Simulation summary

We ran DFT-PBEsol on tetragonal KO$_6$ScTi$_2$ (I$\bar{4}$2m) (at 12 GPa) and found that its unit-cell parameter a is 5.169 angstrom, its lattice parameter c is 7.714 angstrom, its D$_{calc}$ is 4.444 g/cm³, its average nearest-neighbor distance ⟨d$_{NN}$⟩ is 2.005 angstrom, its shortest O–X distance (X in the first shell) is 1.922 angstrom and its maximum first-shell bond length around oxygen is 2.100 angstrom.
When dhcp Au (-1.5% [0001] uniaxial strain) is calculated with DFT-PBEsol, the unit-cell parameter a is 2.908 angstrom, the lattice parameter c is 9.431 angstrom, the D$_{calc}$ is 18.95 g/cm³, the average nearest-neighbor distance ⟨d$_{NN}$⟩ is 2.894 angstrom, the shortest Au–X distance (X in the first shell) is 2.894 angstrom and the maximum first-shell bond length around gold is 2.908 angstrom. In the lab, unstrained Au (fc cubic, Fm-3m) shows a density of 19.3 g/cm³ (293 K).
We ran DFT-PBEsol on rhombohedral Bi$_2$GaO$_6$Sc (R3) (-1% [0001] uniaxial strain) and found that its unit-cell parameter a is 5.625 angstrom, its lattice parameter c is 13.88 angstrom, its D$_{calc}$ is 8.235 g/cm³, its average nearest-neighbor distance ⟨d$_{NN}$⟩ is 2.061 angstrom, its shortest Bi–X distance (X in the first shell) is 2.315 angstrom and its maximum first-shell bond length around bismuth is 2.478 angstrom.
When tetragonal LaNaO$_{12}$Sr$_2$Ti$_4$ (P$\bar{4}$2m) (+0.8% (001) biaxial strain) is calculated with DFT-PBE, the unit-cell parameter a is 5.565 angstrom, the lattice parameter c is 7.846 angstrom, the D$_{calc}$ is 4.925 g/cm³, the average nearest-neighbor distance ⟨d$_{NN}$⟩ is 2.096 angstrom, the shortest La–X distance (X in the first shell) is 2.541 angstrom and the maximum first-shell bond length around lanthanum is 2.924 angstrom.
When orthorhombic Cd$_2$S$_2$SeZn (Imm2) (+2% [100] uniaxial strain) is calculated with DFT-PBEsol, the unit-cell parameter a is 4.151 angstrom, the unit cell dimension b is 12.16 angstrom, the lattice parameter c is 5.713 angstrom, the D$_{calc}$ is 4.989 g/cm³, the average nearest-neighbor distance ⟨d$_{NN}$⟩ is 2.415 angstrom and the shortest Zn–X distance (X in the first shell) is 2.319 angstrom.
When tetragonal CoSi$_2$VZr (I$\bar{4}$m2) is calculated with DFT-PBEsol, the unit-cell parameter a is 3.722 angstrom, the lattice parameter c is 10.35 angstrom, the D$_{calc}$ is 5.957 g/cm³ and the average nearest-neighbor distance ⟨d$_{NN}$⟩ is 2.441 angstrom.
When orthorhombic Si$_8$Ti$_7$Zr (Pmmm) (+1% [100] uniaxial strain) is calculated with DFT-PBEsol, the unit-cell parameter a is 4.201 angstrom, the unit cell dimension b is 7.296 angstrom, the lattice parameter c is 7.618 angstrom, the D$_{calc}$ is 4.630 g/cm³, the average nearest-neighbor distance ⟨d$_{NN}$⟩ is 2.608 angstrom and the shortest Si–X distance (X in the first shell) is 2.574 angstrom.
We ran DFT-PBE on monoclinic O$_8$Si$_3$Sn (C2/m) (+2% [010] uniaxial strain) and found that its unit-cell parameter a is 8.613 angstrom, its unit cell dimension b is 5.820 angstrom, its lattice parameter c is 4.372 angstrom, its D$_{calc}$ is 5.018 g/cm³, its average nearest-neighbor distance ⟨d$_{NN}$⟩ is 1.828 angstrom and its shortest Sn–X distance (X in the first shell) is 2.035 angstrom.
When orthorhombic RhRu$_{11}$ (Amm2) (-2.4% (010) biaxial strain) is calculated with DFT-r2SCAN, the unit-cell parameter a is 8.328 angstrom, the unit cell dimension b is 2.750 angstrom, the lattice parameter c is 13.72 angstrom, the D$_{calc}$ is 12.84 g/cm³, the average nearest-neighbor distance ⟨d$_{NN}$⟩ is 2.585 angstrom and the shortest Rh–X distance (X in the first shell) is 2.603 angstrom.
When ε-H$_2$Ti (I4/mmm) (+0.8% (001) biaxial strain) is calculated with DFT-r2SCAN, the unit-cell parameter a is 3.225 angstrom, the lattice parameter c is 4.136 angstrom, the D$_{calc}$ is 3.851 g/cm³, the average nearest-neighbor distance ⟨d$_{NN}$⟩ is 1.916 angstrom, the shortest Ti–X distance (X in the first shell) is 1.916 angstrom and the maximum first-shell bond length around titanium is 1.916 angstrom. As measured, unstrained H2Ti (I4/mmm) has a = 3.193, c = 4.267 Å (diffraction). As measured, unstrained H2Ti (tetragonal, I4/mmm) has a density of 3.9 g/cm³.
We ran DFT-r2SCAN on cubic AgCu$_2$In (F$\bar{4}$3m) (at 2 GPa) and found that its unit-cell parameter a is 6.240 angstrom, its D$_{calc}$ is 9.560 g/cm³, its average nearest-neighbor distance ⟨d$_{NN}$⟩ is 2.702 angstrom, its shortest Cu–X distance (X in the first shell) is 2.702 angstrom, its maximum first-shell bond length around copper is 2.702 angstrom and its (V − V$_0$)/V$_0$ is -1.655 %.
When rhombohedral CuGaInO$_4$ (R3m) (+1.5% [11$\bar{2}$0] uniaxial strain) is calculated with DFT-PBE, the unit-cell parameter a is 3.419 angstrom, the lattice parameter c is 24.80 angstrom, the D$_{calc}$ is 6.121 g/cm³, the average nearest-neighbor distance ⟨d$_{NN}$⟩ is 1.994 angstrom, the shortest Cu–X distance (X in the first shell) is 1.987 angstrom and the maximum first-shell bond length around copper is 2.149 angstrom.
When hexagonal CrN (P$\bar{6}$m2) (+2.4% (11$\bar{2}$0) biaxial strain) is calculated with DFT-PBE, the unit-cell parameter a is 2.722 angstrom, the lattice parameter c is 2.659 angstrom, the D$_{calc}$ is 6.537 g/cm³, the average nearest-neighbor distance ⟨d$_{NN}$⟩ is 2.038 angstrom, the shortest Cr–X distance (X in the first shell) is 2.038 angstrom and the maximum first-shell bond length around chromium is 2.069 angstrom. In the lab, unstrained CrN (cubic, Fm-3m) shows a density of 6.14 g/cm³ (theoretical).
We ran DFT-PBEsol on SiO2 (Fd-3m) and found that its unit-cell parameter a is 7.437 angstrom, its D$_{calc}$ is 1.941 g/cm³ and its average nearest-neighbor distance ⟨d$_{NN}$⟩ is 1.610 angstrom. Experiment gives it a = 7.16 Å (beta cristobalite) and a density of 2.19 g/cm³ (β-cristobalite).
When trigonal AlBN$_2$ (P$\bar{3}$m1) is calculated with PBE+D3(BJ), the unit-cell parameter a is 2.868 angstrom, the D$_{calc}$ is 2.232 g/cm³, the average nearest-neighbor distance ⟨d$_{NN}$⟩ is 1.656 angstrom, the shortest Al–X distance (X in the first shell) is 1.656 angstrom and the maximum first-shell bond length around aluminum is 1.656 angstrom.
When SnZnTe2 (P4/mmm) is calculated with DFT-PBE, the unit-cell parameter a is 3.859 angstrom, the lattice parameter c is 7.115 angstrom, the D$_{calc}$ is 6.886 g/cm³ and the average nearest-neighbor distance ⟨d$_{NN}$⟩ is 3.232 angstrom.
When rhombohedral Cu$_2$NiS$_8$Ti$_3$ (R$\bar{3}$m) (+1.6% (0001) biaxial strain) is calculated with DFT-PBE, the unit-cell parameter a is 7.104 angstrom, the lattice parameter c is 17.27 angstrom, the D$_{calc}$ is 3.866 g/cm³, the average nearest-neighbor distance ⟨d$_{NN}$⟩ is 2.327 angstrom, the shortest Ti–X distance (X in the first shell) is 2.444 angstrom and the maximum first-shell bond length around titanium is 2.467 angstrom.
We ran DFT-PBEsol on hexagonal diamond Si (P63/mmc) (+2.4% biaxial strain in the (0001) plane) and found that its unit-cell parameter a is 3.918 angstrom, its lattice parameter c is 6.276 angstrom, its D$_{calc}$ is 2.236 g/cm³, its average nearest-neighbor distance ⟨d$_{NN}$⟩ is 2.373 angstrom, its shortest Si–X distance (X in the first shell) is 2.373 angstrom and its maximum first-shell bond length around silicon is 2.388 angstrom. As measured, unstrained Si (Si(IV), hexagonal hP4, P63/mmc) has a = 3.8, c = 6.28 Å (293 K, metastable phase). As measured, unstrained Si (diamond, Fd-3m) has a density of 2.329 g/cm³ (300 K).
When tetragonal LaO$_4$Ta (P$\bar{4}$m2) (at 4.5 GPa) is calculated with DFT-PBEsol, the unit-cell parameter a is 3.581 angstrom, the lattice parameter c is 5.615 angstrom, the D$_{calc}$ is 8.852 g/cm³, the average nearest-neighbor distance ⟨d$_{NN}$⟩ is 2.152 angstrom and the average distance from the La site to its 4 nearest neighbors is 2.280 angstrom.
We ran DFT-PBEsol on orthorhombic As$_4$Ca$_3$In$_2$ (Pnnm) (-1.5% (010) biaxial strain) and found that its unit-cell parameter a is 6.420 angstrom, its unit cell dimension b is 16.18 angstrom, its lattice parameter c is 4.261 angstrom, its D$_{calc}$ is 4.873 g/cm³, its average nearest-neighbor distance ⟨d$_{NN}$⟩ is 2.735 angstrom and its shortest As–X distance (X in the first shell) is 2.627 angstrom. As measured, As4Ca3In2 (Pnnm) has a = 6.595 Å (crystal structure determination, on the paper's own axes). As measured, unstrained As4Ca3In2 (orthorhombic) has a density of 4.69 g/cm³ (calculated from X-ray cell).
When trigonal S$_2$SeTeZn$_4$ (P3m1) (ordered P3m1 structure with 40% unlike-atom pairs) is calculated with DFT-PBE, the unit-cell parameter a is 4.030 angstrom, the lattice parameter c is 13.24 angstrom, the D$_{calc}$ is 4.748 g/cm³ and the average nearest-neighbor distance ⟨d$_{NN}$⟩ is 2.416 angstrom.
When monoclinic AlGaInN$_3$ (Cm) (-1.2% [100] uniaxial strain) is calculated with DFT-PBE, the unit-cell parameter a is 12.09 angstrom, the unit cell dimension b is 3.297 angstrom, the lattice parameter c is 7.834 angstrom, the D$_{calc}$ is 5.577 g/cm³, the average nearest-neighbor distance ⟨d$_{NN}$⟩ is 1.959 angstrom and the shortest Al–X distance (X in the first shell) is 1.889 angstrom.
When In4Te2SeS (Cm, no. 8) (under biaxial strain of -0.75% in the (100) plane) is calculated with DFT-PBE, the unit-cell parameter a is 11.88 angstrom, the unit cell dimension b is 6.924 angstrom, the lattice parameter c is 8.289 angstrom, the D$_{calc}$ is 5.555 g/cm³, the average nearest-neighbor distance ⟨d$_{NN}$⟩ is 2.810 angstrom and the shortest Se–X distance (X in the first shell) is 2.659 angstrom.
When Ti2NbN3 (Immm) (-1.5% uniaxial strain along [100]) is calculated with DFT-PBE, the unit-cell parameter a is 2.995 angstrom, the unit cell dimension b is 4.318 angstrom, the lattice parameter c is 9.227 angstrom, the D$_{calc}$ is 6.420 g/cm³, the average nearest-neighbor distance ⟨d$_{NN}$⟩ is 2.121 angstrom and the shortest Ti–X distance (X in the first shell) is 2.109 angstrom.